DFT results

At the r2SCAN level, MgGa4O7 (C2/c) shows a most intense Raman peak of 587 1/cm, a % of total integrated Raman intensity in the dominant peak of 22, a differential Raman cross section per unit volume of the strongest line of 39 ×10⁻⁹ per cm per sr, a sum of the scattering efficiencies of all Raman lines of 170 ×10⁻⁹ per cm per sr and a Tr(ε_∞)/3 of 3.22.

At the r2SCAN level, Al4MgO7 (C2/c) shows a most intense Raman peak of 485 1/cm, a % of total integrated Raman intensity in the dominant peak of 22, a differential Raman cross section per unit volume of the strongest line of 8.6 ×10⁻⁹ per cm per sr, a sum of the scattering efficiencies of all Raman lines of 39 ×10⁻⁹ per cm per sr and a Tr(ε_∞)/3 of 2.69.

At the r2SCAN level, BaCa2In6O12 (P-6) shows a most intense Raman peak of 531 1/cm, a % of total integrated Raman intensity in the dominant peak of 22, a differential Raman cross section per unit volume of the strongest line of 45 ×10⁻⁹ per cm per sr, a sum of the scattering efficiencies of all Raman lines of 210 ×10⁻⁹ per cm per sr and a Tr(ε_∞)/3 of 4.23.

At the r2SCAN level, Ag2F2SSeSr2 (P4mm) shows a most intense Raman peak of 62 1/cm, a % of total integrated Raman intensity in the dominant peak of 45, a differential Raman cross section per unit volume of the strongest line of 370 ×10⁻⁹ per cm per sr, a sum of the scattering efficiencies of all Raman lines of 830 ×10⁻⁹ per cm per sr and a Tr(ε_∞)/3 of 4.89.

According to r2SCAN, Sr6Nb2O11 (P1) has a most intense Raman peak of 776 1/cm, a % of total integrated Raman intensity in the dominant peak of 12, a differential Raman cross section per unit volume of the strongest line of 42 ×10⁻⁹ per cm per sr, a sum of the scattering efficiencies of all Raman lines of 340 ×10⁻⁹ per cm per sr and a Tr(ε_∞)/3 of 3.75.

At the r2SCAN+rVV10 and r2SCAN level, HgCd3Te4 (P-43m) shows a most intense Raman peak of 129 1/cm, a % of total integrated Raman intensity in the dominant peak of 58, a differential Raman cross section per unit volume of the strongest line of 600 ×10⁻⁹ per cm per sr, a sum of the scattering efficiencies of all Raman lines of 1000 ×10⁻⁹ per cm per sr and a Tr(ε_∞)/3 of 8.77.

At the r2SCAN+rVV10 and r2SCAN level, CrCu2S4 (I-42m) shows a most intense Raman peak of 427 1/cm, a % of total integrated Raman intensity in the dominant peak of 49, a differential Raman cross section per unit volume of the strongest line of 12000 ×10⁻⁹ per cm per sr, a sum of the scattering efficiencies of all Raman lines of 24000 ×10⁻⁹ per cm per sr and a Tr(ε_∞)/3 of 8.98.

At the r2SCAN level, F7ScSn (P21) shows a most intense Raman peak of 650 1/cm, a % of total integrated Raman intensity in the dominant peak of 23, a differential Raman cross section per unit volume of the strongest line of 23 ×10⁻⁹ per cm per sr, a sum of the scattering efficiencies of all Raman lines of 100 ×10⁻⁹ per cm per sr and a Tr(ε_∞)/3 of 2.34.

At the r2SCAN level, Bi6O16TiV2 (C2) shows a most intense Raman peak of 890 1/cm, a % of total integrated Raman intensity in the dominant peak of 12, a differential Raman cross section per unit volume of the strongest line of 440 ×10⁻⁹ per cm per sr, a sum of the scattering efficiencies of all Raman lines of 3600 ×10⁻⁹ per cm per sr and a Tr(ε_∞)/3 of 5.44.

At the r2SCAN+rVV10 and r2SCAN level, MgZnTe2 (Cm) shows a most intense Raman peak of 52 1/cm, a % of total integrated Raman intensity in the dominant peak of 26, a differential Raman cross section per unit volume of the strongest line of 50 ×10⁻⁹ per cm per sr, a sum of the scattering efficiencies of all Raman lines of 200 ×10⁻⁹ per cm per sr and a Tr(ε_∞)/3 of 6.22.

In the lab, SiO2 (P41212) shows an electronic permittivity of 2.2 (along c). According to r2SCAN, α-cristobalite silica has a most intense Raman peak of 420 1/cm, a % of total integrated Raman intensity in the dominant peak of 43, a differential Raman cross section per unit volume of the strongest line of 28 ×10⁻⁹ per cm per sr, a sum of the scattering efficiencies of all Raman lines of 64 ×10⁻⁹ per cm per sr and a Tr(ε_∞)/3 of 2.20.

According to r2SCAN+rVV10 and r2SCAN, kalicinite (potassium bicarbonate) has a most intense Raman peak of 2738 1/cm, a % of total integrated Raman intensity in the dominant peak of 30, a differential Raman cross section per unit volume of the strongest line of 60 ×10⁻⁹ per cm per sr, a sum of the scattering efficiencies of all Raman lines of 200 ×10⁻⁹ per cm per sr and a Tr(ε_∞)/3 of 2.24.